Computed values

When Cu2As [P4/nmm] is calculated with r2SCAN meta-GGA (remark: without LO-TO splitting), the ω_max(Γ) is 231 cm-1.
We ran r2SCAN meta-GGA on Ta2V2C3 [C2/m] (remark: without LO-TO splitting) and found that its ω_max(Γ) is 732 cm-1.
We ran r2SCAN meta-GGA on CaAl4O7 [Pmn21] (remark: without LO-TO splitting) and found that its ω_max(Γ) is 969 cm-1.
When InSbSe2 [R-3m] is calculated with r2SCAN+rVV10 (remark: without LO-TO splitting), the ω_max(Γ) is 144 cm-1.
We ran r2SCAN meta-GGA on CsBeF3 [Pnma] (remark: without LO-TO splitting) and found that its ω_max(Γ) is 925 cm-1.
We ran r2SCAN+rVV10 on LiTlThSe3 [Cmcm] (remark: has imaginary modes; without LO-TO splitting) and found that its ω_max(Γ) is 418 cm-1.
When TlCu(SO4)(OH) [P21/m] is calculated with r2SCAN+rVV10 (remark: without LO-TO splitting), the ω_max(Γ) is 3659 cm-1.
When Rb2AgI3 [Pnma] is calculated with r2SCAN+rVV10 (remark: without LO-TO splitting), the ω_max(Γ) is 121 cm-1.
When Sr5Nb4O15 [P-3c1] is calculated with r2SCAN meta-GGA (remark: without LO-TO splitting), the ω_max(Γ) is 849 cm-1.
When Zn2SiO4-III is calculated with r2SCAN meta-GGA (remark: without LO-TO splitting), the ω_max(Γ) is 1026 cm-1.
When ordered Hf0.75Ti0.25S2 [R-3m] is calculated with r2SCAN+rVV10 (remark: without LO-TO splitting), the ω_max(Γ) is 344 cm-1.
When ZnSe [R3m] is calculated with r2SCAN meta-GGA (remark: without LO-TO splitting), the ω_max(Γ) is 228 cm-1. In the lab, ZnSe (zinc blende, F-43m) shows a highest zone-centre phonon of 205 cm⁻¹ (powder, 300 K, Raman scattering).
When SrTb2O4 [Pnma] is calculated with r2SCAN meta-GGA (remark: without LO-TO splitting), the ω_max(Γ) is 616 cm-1.
We ran r2SCAN meta-GGA on Heusler ScPd2Sn [Fm-3m] (remark: without LO-TO splitting) and found that its ω_max(Γ) is 207 cm-1.
We ran r2SCAN meta-GGA on CaSbAsO6 [P-31c] (remark: without LO-TO splitting) and found that its ω_max(Γ) is 731 cm-1.
We ran r2SCAN meta-GGA on KHS2O7 [P21/c] (remark: without LO-TO splitting) and found that its ω_max(Γ) is 2729 cm-1.
We ran r2SCAN+rVV10 on CrPSe4 [C2/m] (remark: without LO-TO splitting) and found that its ω_max(Γ) is 456 cm-1.
When pentahydrite (MgSO4·5H2O) is calculated with r2SCAN+rVV10 (remark: without LO-TO splitting), the ω_max(Γ) is 3663 cm-1.
When Ca3Al2N4 [Pnna] is calculated with r2SCAN meta-GGA (remark: without LO-TO splitting), the ω_max(Γ) is 768 cm-1.
We ran r2SCAN meta-GGA on Ba3MgPtO6 [R-3c] (remark: without LO-TO splitting) and found that its ω_max(Γ) is 601 cm-1.
We ran r2SCAN+U on Co2Pt2O7 [Fd-3m] (remark: without LO-TO splitting) and found that its ω_max(Γ) is 786 cm-1.
When LaSb3O9 [Cmcm] is calculated with r2SCAN meta-GGA (remark: without LO-TO splitting), the ω_max(Γ) is 864 cm-1. When it is measured, the highest zone-centre phonon is 860 cm⁻¹ (powder, FTIR absorption).
We ran r2SCAN meta-GGA on BaLaMgTaO6 [F-43m] (remark: has imaginary modes; without LO-TO splitting) and found that its ω_max(Γ) is 823 cm-1.
When Bi2OS2 [C2/m] is calculated with r2SCAN+rVV10 (remark: without LO-TO splitting), the ω_max(Γ) is 578 cm-1.